Hf₂OsIn₃ intermetallic [P6₃/mmc, #194]; DFT-PBEsol; B0 142 GPa
CoGe₂Ir₂PdSi₂ [Pm, #6], superlattice with 1/1 periodicity; DFT-PBEsol; E_f -0.54 eV per atom
Pd [Im-3m]; PET-OMat-S (machine-learned potential); average volume per atom 15.4 A^3/atom [measured: Pd (Fm-3m): volume 14.71 Å³/atom (diffraction)]
niobium cobalt silicide Nb₂Co₃Si [P6₃/mmc, #194]; PBEsol+DMFT; max. long-lived d moment (PM state) 0.161 Bohr magnetons; max. d-shell μ_inst 1.740 Bohr magnetons; quasiparticle mass renormalization 1.280
MoRh₂Ga intermetallic [I4/mmm, #139]; RPA@r2SCAN (remark: doubtful: it includes the strain energy of another functional's geometry); E_f -0.34 eV per atom
1T-GeS₂; DFT (LDA); E_f -0.37 eV per atom [measured: GeS2 (phase not stated): formation enthalpy -125.4 kJ/mol (298 K)]
Pb₂S₄SeSn₄Te [Cm, #8], superlattice with 2/2 periodicity; PET-MAD-S 1.6 (machine-learned potential); average volume per atom 29.4 A^3/atom
barium magnesium oxide BaMgO₄ [C2, #5]; hybrid DFT (HSE06); computed band gap Eg 4.12 eV
TiIr₂ intermetallic [C2/m, #12]; r2SCAN+SOC (remark: doubtful: it includes the strain energy of another functional's geometry); E_f -0.81 eV per atom
orthorhombic TiNiSi [Pnma]; DFT (r2SCAN); E_f -0.87 eV per atom
beryllium aluminum gallium telluride BeAlGaTe₄ [I4̄, #82], superlattice with 1/1 periodicity; hybrid DFT (HSE06); average volume per atom 28.8 A^3/atom
tantalum molybdenum vanadium carbide TaMoV₂C₂ [Pm, #6]; hybrid DFT (HSE06); E_f -0.54 eV per atom
ordered Zr₀.₅Ti₀.₅S₂ [P2/m, #10]; rev-vdW-DF2; E_f -1.57 eV per atom
La₂AgPb intermetallic [Fm3̄m, #225]; hybrid DFT (HSE06); E_f -0.56 eV per atom
Ti₄MnCr intermetallic [Cmmm, #65], superlattice with 1/1 periodicity; v2-sregTM; density of electronic states g(E) within roughly 0.4 eV on either side of the Fermi level 1.462 states/eV per atom
cesium nickel rhodium sulfide Cs₂NiRhS₄ [P2/m, #10], superlattice with 3/3 periodicity; DFT-PBEsol; total magnetic moment per atom 0.12 μB per atom